Compound	Space group	System	Method	Remark	Volume [Å³ per atom]	expt.
Ni2CrAl3O8	R-3m	-	PET-OMat-S (machine-learned potential)	-	10.0	-
CaBaPH	P63mc	-	r2SCAN meta-GGA	-	26.9	-
GaInB2N4	I-42m	-	MACE-MPA-0 (machine-learned potential)	-	9.3	-
Sn2CuAu7Ag	Cm	-1.5% uniaxial strain along [100]	HSE06 hybrid DFT	-	18.8	-
β-GaS	P63/mmc	at 1 GPa	rev-vdW-DF2	-	21.0	GaS (P63/mmc) at ambient pressure: volume 21.57 Å³/atom (diffraction)
CoCsBr3	Pm-3m	-	r2SCAN meta-GGA	not the ground state	29.1	-
Y3Se2	R-3m	-	r2SCAN meta-GGA	-	26.7	-
YFe2Al2	I4/mmm	spins ferromagnetic	DFT (PBEsol)	-	15.9	-
Y2Si2O7	P21/m	-0.5% biaxial strain in the (010) plane	r2SCAN meta-GGA	-	12.8	unstrained Y2Si2O7 (P21/m): volume 12.79 Å³/atom (diffraction)
YbMnSb2	P4/nmm	spins parallel	BLYP	-	24.7	-
C12H10Cl2HgN2O4	P-1	-	SevenNet-l3i5+D3(BJ) (machine-learned potential)	-	10.4	volume 11.63 Å³/atom (298 K, diffraction)
TlCs3F6	I4/mmm	-	SevenNet-l3i5+D3(BJ) (machine-learned potential)	-	24.8	volume 22.22 Å³/atom (diffraction)